{"formula": "TaNiAs", "sg": "Pnma, orthorhombic", "case": "b is the shortest and c the longest lattice vector", "xc": "r2SCAN", "a-axis length [Å]": 6.302, "b [Å]": 3.664, "unit-cell parameter c [Å]": 7.290}
{"formula": "a (111) superlattice of perovskite SrTiO3 and CaHfO3", "case": "3 and 1 cation planes in turn, stress-free, space group R3, pseudocubic axes a ≤ b ≤ c", "xc": "PBEsol", "remark": "not checked against measurements", "cell length a [Å]": 3.926, "b [Å]": 3.926, "unit cell parameter c [Å]": 3.927, "V/Z [Å³]": 60.54, "mean metal–anion–metal bridging angle between octahedra [degrees]": 162.3, "largest departure of a unit-cell angle from 90° [degrees]": 0.2}
{"formula": "rock-salt phase of Al₀.₆₇Sc₀.₃₃N containing 8.33 at.% Mg (cation basis) and 8.33 at.% O (anion basis)", "case": "σ = 0, single SQS configuration, Al₂₈Sc₁₆Mg₄N₄₄O₄", "xc": "LDA", "remark": "not checked against measurements", "a-axis lattice parameter [Å]": 4.192}
{"formula": "Li2AuIn", "sg": "F-43m", "xc": "PBEsol", "a-axis length [Å]": 6.4356, "expt.": "a = 6.466 Å (diffraction)"}
{"formula": "MnP-type MoAs", "sg": "Pnma", "case": "axes b < a < c", "xc": "r2SCAN", "a-axis length [Å]": 6.041, "b [Å]": 3.381, "unit-cell parameter c [Å]": 6.371}
{"formula": "rutile TiO₂ supercell (8 formula units) containing 1 oxygen vacancy and 1 Mg substituting for Ti", "case": "epitaxial (001) film at a biaxial strain of +2%, most stable of the arrangements tested, Cm phase, in the ideal rutile frame with a ≤ b", "xc": "r²SCAN+rVV10", "remark": "not checked against measurements", "cell length a [Å]": 4.691, "b [Å]": 4.691, "unit cell parameter c [Å]": 2.946, "V/Z [Å³]": 32.41, "largest departure of a unit-cell angle from 90° [degrees]": 1.5}
{"formula": "zinc blende GaN with Dy on 16.7% of the cation sites", "case": "stress-free, one quasi-random Ga40Dy8N48 cell", "xc": "PBEsol", "remark": "not checked against measurements", "a-axis lattice parameter [Å]": 4.618}
{"formula": "Ruddlesden-Popper Sr₂TiO₄ supercell (4 f.u.) in which Ca replaces 1 of the Sr atoms", "case": "stress-free, space group Cm, the ideal Ruddlesden-Popper cell's axes a ≤ b", "xc": "LDA", "remark": "not checked against measurements", "cell length a [Å]": 3.831, "b [Å]": 3.833, "unit cell parameter c [Å]": 12.278, "V/Z [Å³]": 90.14, "mean metal–anion–metal bridging angle between octahedra [degrees]": 177.2, "largest departure of a unit-cell angle from 90° [degrees]": 0.1}
{"formula": "wurtzite GaN co-doped with Ca (8.33% of cation sites) and Si (8.33% of cation sites)", "case": "(0001) thin film under +2% biaxial strain, one quasirandom Ga₄₀Ca₄Si₄N₄₈ supercell", "xc": "r2SCAN", "remark": "not checked against measurements", "a-axis lattice parameter [Å]": 3.273, "c lattice parameter [Å]": 5.159}
{"formula": "HfRh", "sg": "Pm-3m", "xc": "r2SCAN", "remark": "the lattice has imaginary phonons at 295 K in one or more functionals", "a-axis length [Å]": 3.254, "expt.": "a = 3.227 Å (experimental value quoted from Pearson's Handbook)"}
{"formula": "polar orthorhombic (Pca21) HfO2 with Eu on 6.25% of the cation sites and compensating vacancies on 1.56% of the O sites", "case": "stress-free, one quasi-random Hf30Eu2O63 cell", "xc": "LDA", "remark": "not checked against measurements", "a-axis lattice parameter [Å]": 5.201, "lattice parameter b [Å]": 4.997, "c lattice parameter [Å]": 5.031}
{"formula": "Si-substituted GaN in the rocksalt structure (cation-site occupancy: 6.25% Si, 2.08% compensating vacancies)", "case": "σ = 0, single SQS configuration, Ga₄₄Si₃N₄₈", "xc": "PBEsol", "remark": "not checked against measurements", "a-axis lattice parameter [Å]": 4.203}
{"formula": "rutile TiO2 with 1 Zn for Ti and 1 O vacancy in 8 formula units", "case": "lowest arrangement found, stress-free, space group Cm, the ideal rutile cell's axes a ≤ b", "xc": "PBEsol", "remark": "not checked against measurements", "cell length a [Å]": 4.616, "b [Å]": 4.616, "unit cell parameter c [Å]": 2.966, "V/Z [Å³]": 31.59, "largest departure of a unit-cell angle from 90° [degrees]": 1.9}
{"formula": "planar-constrained hexagonal h-AlN with 25% of the cations replaced by Ca and 25% by Hf", "case": "σ = 0, single SQS configuration, Al₂₄Ca₁₂Hf₁₂N₄₈", "xc": "PBEsol", "remark": "not checked against measurements", "a-axis lattice parameter [Å]": 3.583, "c lattice parameter [Å]": 4.463}
{"formula": "layered hexagonal phase of GaN with an erbium cation fraction of 41.7%, constrained to stay flat", "case": "σ = 0, single SQS configuration, Ga₂₈Er₂₀N₄₈", "xc": "r2SCAN", "remark": "not checked against measurements", "a-axis lattice parameter [Å]": 3.608, "c lattice parameter [Å]": 4.786}
{"formula": "layered hexagonal (held flat) GaN with Lu on 8.33% of the cation sites", "case": "clamped to the wurtzite phase's (0001) plane at -3% biaxial strain, one quasi-random Ga44Lu4N48 cell", "xc": "r2SCAN", "remark": "not checked against measurements", "a-axis lattice parameter [Å]": 3.131, "c lattice parameter [Å]": 5.954}
{"formula": "rock salt Al0.83Sc0.17N with compensating vacancies on 4.17% of the cation sites and compensating vacancies on 4.17% of the N sites", "case": "σ = 0, single SQS configuration, Al₃₈Sc₈N₄₆", "xc": "PBEsol", "a-axis lattice parameter [Å]": 4.140}
{"formula": "wz-AlN with a cation-site Sc concentration of 4.17%", "case": "σ = 0, single SQS configuration, Al₄₆Sc₂N₄₈", "xc": "HSE06", "a-axis lattice parameter [Å]": 3.123, "c lattice parameter [Å]": 4.979}
{"formula": "Ca/V co-doped rocksalt AlN with 4.17% Ca and 2.08% V on the cation sites", "case": "σ = 0, single SQS configuration, Al₄₅Ca₂VN₄₈", "xc": "r²SCAN+rVV10", "remark": "not checked against measurements", "a-axis lattice parameter [Å]": 4.078}
{"formula": "rock-salt phase of AlN containing 4.17 at.% Be (cation basis) and 4.17 at.% O (anion basis)", "case": "σ = 0, single SQS configuration, Al₄₆Be₂N₄₆O₂", "xc": "r2SCAN", "remark": "not checked against measurements", "a-axis lattice parameter [Å]": 4.032}
{"formula": "Sc-doped wurtzite GaN with Sc on 50% of cation sites, confined to alternate (0001) planes", "case": "relaxed lattice, Ga₂₄Sc₂₄N₄₈ simulation cell", "xc": "PBEsol", "a-axis lattice parameter [Å]": 3.359, "c lattice parameter [Å]": 5.222}
{"formula": "Heusler ScAu₂In", "xc": "RPBE", "a-axis length [Å]": 6.868, "expt.": "a = 6.695 Å (polycrystal, powder X-ray diffraction)"}
{"formula": "layered hexagonal phase of Al₀.₇₅Sc₀.₂₅N with a lanthanum cation fraction of 8.33%, constrained to stay flat", "case": "in-plane lattice fixed to that of wurtzite (0001) at 0% biaxial strain, one Al₃₂Sc₁₂La₄N₄₈ special quasirandom structure", "xc": "LDA", "remark": "not checked against measurements", "a-axis lattice parameter [Å]": 3.272, "c lattice parameter [Å]": 4.565}
{"formula": "(001)-oriented SrTiO₃/BaZrO₃ perovskite superlattice", "case": "1 and 1 cation planes in turn, stress-free, space group Pc, pseudocubic axes a ≤ b", "xc": "r²SCAN+rVV10", "remark": "not checked against measurements", "cell length a [Å]": 4.068, "b [Å]": 4.068, "unit cell parameter c [Å]": 4.045, "V/Z [Å³]": 66.96, "mean metal–anion–metal bridging angle between octahedra [degrees]": 167.3, "largest departure of a unit-cell angle from 90° [degrees]": 0.2}